[HSE06] hexagonal H3SI [P63mc]: calculated least direct gap = 5.20 eV
[r2SCAN] rhombohedral Tl2SrSe2O8 [R-3m]: net moment = 0.00 μB per atom
[r2SCAN] hexagonal Al9Ni2Ba [P6/mmm]: resistivity at 300 K = 25.4 μΩ cm
[r2SCAN] orthorhombic BeNi2Ho2B6 [Cmmm] (remark: 4f moments left out): net moment = 0.00 μB per atom
[r2SCAN] Li2CN2 [P63/mmc]: net moment = 0.00 μB per atom
[r²SCAN+rVV10] triclinic beryllium polyphosphate (BeP2O6) [P1]: energy of formation = -2.50 eV per atom
[PET-MAD, harmonic (on a structure that the potential relaxed and DFT didn't)] orthorhombic WTaH2 [Pmna], element: H: lowest optical phonon at Γ (negative if imaginary) by a learned potential = 71 cm⁻¹, highest phonon at Γ without the LO shift by a learned potential = 1626 cm⁻¹, lowest phonon among the waves that double the cell (negative if imaginary) by a learned potential = -22 cm⁻¹, most imaginary phonon (negative, or 0 if there is none) by a learned potential = -22 cm⁻¹, top of the phonon spectrum by a learned potential = 1707 cm⁻¹
[r²SCAN+rVV10] In4TeSe3 [P3m1]: volume = 31.1 Å³ per atom
[r2SCAN] ilmenite-type sodium metabismuthate: net moment = 0.00 μB per atom
[r²SCAN+D4] AsTeI [Pnma]: energy of formation = -0.12 eV per atom
[r2SCAN] orthorhombic NbScB3 [Cmcm]: density = 5.38 g/cm³, energy above competing phases = 26 meV/atom, cohesive energy = 6.67 eV/atom, states at Fermi level = 0.29 per eV per atom
[the Bethe-Salpeter equation (on r²SCAN's bands)] ilmenite-type ZnTiO3 [R-3], gap: G0W0: binding energy of the lowest singlet exciton by the Bethe-Salpeter equation = 0.546 eV, height of the first bright exciton above the lowest singlet = 31 meV, separation of the lowest singlet from the first that isn't dark = 31 meV, total oscillator strength of the first bright exciton = 0.20 per nm³, best-polarised oscillator strength of the first bright exciton = 0.3 per nm³, height of the lowest singlet exciton above the lowest triplet = 112.2 meV
[r2SCAN] tetragonal AlRu2Sc [P4/mmm]: net moment = 0.00 μB per atom
[r2SCAN] Ag2PdCl4 [Cmce]: calculated band gap = 1.14 eV
[r2SCAN] delafossite copper tantalum nitride: energy of formation = -0.70 eV per atom
[r2SCAN] tetragonal monocalcium silicate perovskite [I4/mcm]: net moment = 0.00 μB per atom
[r2SCAN] beta-LiSn [I41/amd]: calculated band gap = 0.00 eV [experiment: LiSn (P2/m): band gap = 0 eV (metallic, no gap)]
[G0W0 from r²SCAN] ReSeS [F-43m], start: r²SCAN: least direct gap by G0W0 from r2SCAN = 1.75 eV, excess of the least direct gap over the band gap by G0W0 from r2SCAN = 0.66 eV [experiment: ReSeS (alloy, P-1): optical gap = 1.39 eV (exciton peak in optical absorption)]
[r2SCAN] BaMg(O2)2 [I41/amd]: net moment = 0.00 μB per atom
[a calculation of effective masses (r²SCAN on HSE06's structure, without spin-orbit coupling)] tetragonal AuAgK2H6 [I4/mmm]: mean hole mass = 0.36 mₑ, density-of-states mass of the electrons = 5.04 mₑ, electron mass in the lightest direction = 0.52 mₑ, electron mass in the heaviest direction = 1.20 mₑ, electrons' distance to the next band at their edge = 1.22 eV, density-of-states mass of the holes = 1.01 mₑ
[r²SCAN, for the best-conducting or the mean polarisation] tetragonal CuKTe2 [P4/nmm], wavelength: 633, thickness: 10: energy of the lowest plasmon for the best-conducting or the mean polarisation = 2.88 eV
[r2SCAN] rhombohedral sodium lanthanum titanate (NaLaTi2O6) [R3]: energy of formation = -3.31 eV per atom
[anisotropic Eliashberg theory in PBEsol] tetragonal ZnCuSe2 [I-42d]: superconducting temperature by anisotropic Eliashberg theory = 0.3 K
[r²SCAN+rVV10] hexagonal Mg2SrN2 [P63/mmc]: calculated least direct gap = 2.04 eV